Simulation summary

[PBEsol] Ta3NbC4 in Pm-3m: ω_max(Γ) of the simulation cell = 618.6 cm⁻¹, formation energy referenced to the Fm-3m phases of TaC and NbC = -2.524 meV per atom
[PBEsol] rocksalt TiC in Fm-3m, No. 225: ω_max(Γ) of the simulation cell = 600.3 cm⁻¹, Voigt-Reuss-Hill Poisson ratio ν_VRH = 0.212, speed of sound (longitudinal, polycrystalline) = 10.18 km s⁻¹, polycrystalline transverse sound velocity = 6.157 km s⁻¹, elastic-constant Debye temperature TD = 943.5 K [lab value: Poisson's ratio = 0.189, longitudinal speed of sound = 10.12 km/s (ceramic, ultrasonic pulse-echo), transverse speed of sound = 6.1 km/s (ceramic, 96% dense, pulse-echo ultrasonic), Debye temperature = 940 K (from elastic constants)]
[rigid-ion Morse (force field)] gahnite (ZnAl2O4): ω_max(Γ) of the simulation cell = 959.4 cm⁻¹
[PBEsol] fcc Rh: ω_max(Γ) of the simulation cell = 237.9 cm⁻¹, Voigt-Reuss-Hill Poisson ratio ν_VRH = 0.255, speed of sound (longitudinal, polycrystalline) = 6.479 km s⁻¹, polycrystalline transverse sound velocity = 3.717 km s⁻¹, elastic-constant Debye temperature TD = 515.8 K [lab value: Poisson's ratio = 0.26 (fcc), longitudinal speed of sound = 6190 m/s, or 6.19 km/s (fcc, 293 K), transverse speed of sound = 3465 m/s, or 3.465 km/s (polycrystal, 293 K), Debye temperature = 480 K (compiled low-temperature limit)]